With MACE-MPA-0 (machine-learned potential), we obtain for CoNi2Fe2 (I4/mmm, No. 139) an elastic constant C11 of 189.8 GPa, an elastic constant C12 of 190.8 GPa, an elastic constant C13 of 164.1 GPa, an elastic constant C33 of 239.1 GPa and an elastic constant C44 of 121.7 GPa.

Calculations on Cd5Ga3 (Pmmm) (+3% biaxial strain in the (010) plane, other dimensions held) with GGA-PBEsol yield a mean in-plane stress, positive in tension of 3.313 GPa.

With RPBE, we obtain for Hf3TiO8 (Cmmm, No. 65) (remark: doubtful) a hole mass (harmonic mean over directions) of 0.712 m_e.

With r²SCAN, we obtain for KRbH2 (P4/mmm, No. 123) (remark: without LO-TO splitting) a highest zone-center phonon of 798 cm⁻¹.

Calculations on bcc Pd with MEAM (force field) yield an energy relative to the hcp structure of 149.5 meV/atom.

Calculations on LaPdIn2 (Cmmm, No. 65) with revPBE yield a volume of 26.2 Å³ per atom. When LaPdIn2 (Cmcm) is measured, the volume is 23.24 Å³/atom (diffraction).

With DFT-LDA, we obtain for MgCdZn2O4 (Amm2, No. 38) (ε_[010] = -0.8%, uniaxial) a theoretical band gap of 0.67 eV.

With DFT-LDA, we obtain for Ga-I (ε_[010] = -1%, uniaxial) a volume of 18.6 Å³ per atom. Experimentally, unstrained Ga (Cmce) has a volume of 19.47 Å³/atom (diffraction).